1. LaTa2Ge2 (I4/mmm, tetragonal), under biaxial strain of +1.5% in the (100) plane: PET-OMAD-S (machine-learned potential) elastic strain energy 3.728 meV/atom, average in-plane stress (σ_xx + σ_yy)/2 (tensile > 0) 2.217 GPa
2. FePt6Ag (I4/mmm, tetragonal): MACE-MPA-0 (machine-learned potential) volume 15.5 Å³ per atom
3. Nb2Si2CGe3 (Cmm2), on the lattice of Pb2Si2CGe3: r2SCAN calculated band-gap energy 0.00 eV
4. In2Al2PAs3 (Cmmm, orthorhombic): rMS-RPBEl near-Fermi-level density of states (DOS, window half-width ≈ 0.2 eV) 0.454 states/eV per atom
5. TlSe-type InGaTe2: r2SCAN (remark: doubtful: the gap is so narrow that the bands may be crossed or inverted) calculated band-gap energy 0.06 eV
6. Zr3TiSb4 (P-6m2, hexagonal), 50% unlike-species pairs, P-6m2 ordering: r2SCAN near-Fermi-level density of states (DOS, window half-width ≈ 0.4 eV) 0.557 states/eV per atom, total-energy difference E − E(ordered P3m1) -0.001 meV/atom
7. C22H32Se4 (P-1, triclinic): HSE06+D3(BJ) average electron effective mass 4.96 m_e
8. Cs2LiNF6 (Fm-3m, cubic), under 6 GPa: WC volume 13.1 Å³ per atom
9. Os4Pd5 (I4/mmm): HSE06 calculated band-gap energy 0.00 eV
10. krypton (P63/mmc, hexagonal): HSE06+D3 calculated band-gap energy 8.65 eV; vs lab value: Kr (solid, Fm-3m): band gap 11.7 eV
11. VZr3S7Se (P3m1, trigonal): PBEsol+DMFT largest long-lived d-shell local moment in the paramagnetic state 1.153 μ_B, largest instantaneous d-electron local moment 1.978 μ_B, quasiparticle mass enhancement 2.083
12. TaTi2Mo13 (P4/mmm, tetragonal): r2SCAN+SOC volume 15.7 Å³ per atom
13. In4Te2SeS (R3m): PET-OMat-S+D3(BJ) (machine-learned potential) lowest zone-center optical phonon frequency (negative if imaginary) 19.96 cm⁻¹
14. Be2Zn2STe3 (Pmm2, orthorhombic), under 1.5 GPa: r2SCAN harmonic average of the effective mass of holes over crystal directions 0.316 m_e, median of the optical transition energies 5.582 eV
15. AlAsS2 (P2/c, monoclinic): PET-OMAD-S (machine-learned potential) lowest zone-center optical phonon frequency (negative if imaginary) -123.1 cm⁻¹
16. In2SbAs (P-6m2, hexagonal), under 1 GPa: r2SCAN volume 25.5 Å³ per atom
17. Sc3UCo6Ge2 (P3m1, trigonal), under biaxial strain of +1% in the (0001) plane: PET-OMat-S (machine-learned potential) elastic strain energy 2.090 meV/atom, average in-plane stress (σ_xx + σ_yy)/2 (tensile > 0) 2.321 GPa
18. Ag3Rh3Ir6Al4 (Cm, monoclinic): PBEsol mass per unit volume 13.69 g/cm³, ⟨d_NN⟩ 2.562 angstrom, lattice parameter along the a axis 10.72 angstrom, lattice parameter b 7.991 angstrom, unit cell dimension c 7.192 angstrom, conventional unit-cell parameter β 131.8 deg
19. 1T-germanium disulfide (P-3m1, trigonal): rev-vdW-DF2 volume 19.8 Å³ per atom; vs lab value: GeS2 (I-42d): volume 22.88 Å³/atom (diffraction)
20. LuScNb2Si2 (Ima2, orthorhombic): HSE06 ΔH_f -0.72 eV/atom
21. Sn2PbS3 (I4/mmm, tetragonal), in the Sn2HgS3 lattice: r2SCAN+rVV10 C44 11.78 GPa, ν_H 0.327
22. sodium monouranate (I4/mmm, tetragonal): PBEsol volume 15.6 Å³ per atom; vs lab value: Na2UO4 (Pccn): volume 14.49 Å³/atom (diffraction)
23. Ba2Sr2Se3Te (I4/mmm), at 4 GPa: HSE06 volume 32.7 Å³ per atom
24. La4Cu4O4SSe3 (P4mm, tetragonal), +1.6% [110] uniaxial strain, lateral dimensions fixed: HSE06 calculated smallest direct gap 2.710 eV, harmonic average of the effective mass of holes over crystal directions 0.645 m_e
25. Pd6Te (R-3m, rhombohedral): mBEEF volume 15.6 Å³ per atom
26. PN2Cl5 (P1, triclinic): DD-RSH-CAM calculated smallest direct gap 6.747 eV
27. CO2 (P42/mnm): r2SCAN+rVV10 (remark: doubtful) harmonic average of the effective mass of holes over crystal directions 3.044 m_e
28. ZrTi2NiSi4 (Pm), -2.4% biaxial strain in the (001) plane: PBEsol lattice parameter along the a axis 4.814 angstrom, lattice parameter b 3.623 angstrom, unit cell dimension c 6.951 angstrom, mass per unit volume 4.953 g/cm³, ⟨d_NN⟩ 2.387 angstrom, shortest Si–X distance (X in the first shell) 2.209 angstrom
29. PdCrSe4 (P2/m, monoclinic), FM: rev-vdW-DF2 ΔH_f -0.35 eV/atom
30. Cs2WI6 (Fm-3m): PBEsol mass per unit volume 5.668 g/cm³, ⟨d_NN⟩ 3.005 angstrom, lattice parameter along the a axis 11.24 angstrom, avg. NN distance at the W site (6 neighbors) 2.728 angstrom; vs lab value: a = 11.424 Å (single crystal, 296 K, single-crystal X-ray diffraction)
31. Pb3SnMgTe5 (R3m, rhombohedral): HSE06 calculated band-gap energy 0.77 eV
32. NaBaCdSb (F-43m, cubic): LDA ν_H 0.337, v_L (polycrystal) 2.905 km/s, shear sound speed (polycrystalline) 1.440 km/s, elastic Debye temperature θ_D 154.7 K